DFT results

Compound	Space group	Case	experiment	Functional	Remark	Result
HgSc4As4Se	R3m	-1.5% uniaxial strain along [11-20]	-	DFT-HSE06	-	calculated lowest direct bandgap 2.080 eV; strain energy E_s 0.645 meV/atom; applied uniaxial stress (σ > 0 for tension) -0.494 GPa
SnHg₃S₄	P4̄3m, #215	-	-	DFT-PBEsol	-	calculated lowest direct bandgap 0.962 eV
Zr₃SSe₅	P3m1, #156	at 1 GPa	-	LDA+SOC	doubtful: the gap is so narrow that the bands may be crossed or inverted	calculated lowest direct bandgap 0.636 eV
ScInSe₂	P6₃/mmc, #194	+2% biaxial strain in the (0001) plane	-	DFT-r2SCAN	-	calculated lowest direct bandgap 0.961 eV
magnesium oxide	-	+1.6% uniaxial strain along [110]	unstrained MgO (rocksalt, Fm-3m): band gap 7.5 eV (approximate value)	DFT-HSE06	-	calculated lowest direct bandgap 6.353 eV
Cs3TaO2S2	Imm2	at 1 GPa	-	TASK	-	calculated lowest direct bandgap 5.057 eV
ordered Ga₀.₆₂₅In₀.₃₇₅P	P3m1, #156	-	-	r2SCAN+rVV10	-	calculated lowest direct bandgap 1.038 eV
SrB₂PtO₆	R3̄, #148	-	-	r2SCAN0	-	calculated lowest direct bandgap 5.300 eV
Sr₂BiNbO₆	R3̄, #148	on the lattice of Ba2BiNbO6	-	MN12-SX	-	calculated lowest direct bandgap 3.477 eV
Li₄AgCl₅	R3m, #160	on the lattice of Li4AgBr5	-	TASK	-	calculated lowest direct bandgap 4.378 eV
KNaPH	P3m1, #156	-	-	DFT-HSE06	-	calculated lowest direct bandgap 2.173 eV; hole effective mass (harmonic mean over directions) 0.976 m₀
SnGeO4	Cmmm	-	-	DD-PBE0	-	calculated lowest direct bandgap 3.305 eV
AlBNP	Pmc21	+1% biaxial strain in the (001) plane	-	DFT-HSE06	-	calculated lowest direct bandgap 1.825 eV
AuNCO	Cmcm, #63	-	-	DFT-HSE06	-	calculated lowest direct bandgap 2.268 eV
LiAg3I4	I-42m	+3% biaxial strain in the (001) plane	-	PBEsol+D3	-	calculated lowest direct bandgap 2.052 eV
Al₃As₂Sb	I4̄m2, #119	-	-	DFT-PBEsol	-	calculated lowest direct bandgap 1.118 eV
rutile SnO2	P42/mnm	+0.75% biaxial strain in the (100) plane	unstrained SnO2 (tetragonal, P42/mnm): band gap 3.6 eV	vdW-DF-C09	-	calculated lowest direct bandgap 0.320 eV
RbZnP	P6₃/mmc, #194	-	-	rSCAN	-	calculated lowest direct bandgap 0.993 eV
ordered Sc₀.₅In₀.₅N	R3̄m, #166	at 9 GPa	-	DFT-HSE06	-	calculated lowest direct bandgap 4.042 eV
Ba4SnSiSe8	Pm	-	-	DFT-HSE06	-	calculated lowest direct bandgap 2.553 eV
BaMgSbF	P4/nmm, #129	-	-	DFT-HSE06	-	calculated lowest direct bandgap 1.773 eV
chalcopyrite copper aluminum diselenide	-	-	band gap 2.7 eV (chalcopyrite, direct)	DFT-HSE06	-	calculated lowest direct bandgap 2.298 eV
CsK₂BiF₆	R3, #146	at 3 GPa	-	DFT-r2SCAN	-	calculated lowest direct bandgap 5.319 eV
magnesium germanium nitride	R3̄m, #166	-	MgGeN2 (Pna21): band gap 4.28 eV (film, optical transmittance)	DFT (LDA)	-	calculated lowest direct bandgap 2.714 eV